PbHfS3 (Pnma): calculated and measured properties

Density
- calculated, HSEsol: 7.15 g/cm³
- calculated, HSE06: 7.007 g/cm³
- calculated, LDA: 7.25 g/cm³
- calculated, r2SCAN: 6.59 g/cm³
- calculated, HSE06+D3: 7.15 g/cm³
- calculated, PBE: 6.442 g/cm³
- calculated, r²SCAN+rVV10: 6.81 g/cm³
- expt.: 6.84 g/cm³ (orthorhombic, X-ray density)

Volume
- calculated, PET-OMAD-S+D3(BJ) (machine-learned potential): 21.36 Å³/atom
- calculated, LDA: 22.06 Å³/atom
- calculated, HSE06+D3: 22.38 Å³/atom
- calculated, PBEsol: 22.44 Å³/atom
- calculated, r2SCAN: 24.29 Å³/atom
- calculated, r²SCAN+rVV10: 23.48 Å³/atom
- calculated, PET-OMat-S (machine-learned potential): 23.35 Å³/atom
- calculated, HSE06: 22.84 Å³/atom
- calculated, PBE: 24.84 Å³/atom
- calculated, SevenNet-l3i5 (machine-learned potential): 24.78 Å³/atom
- calculated, HSEsol: 22.4 Å³/atom
- calculated, SevenNet-0 (machine-learned potential): 24.99 Å³/atom
- expt.: 23.40 Å³/atom (diffraction)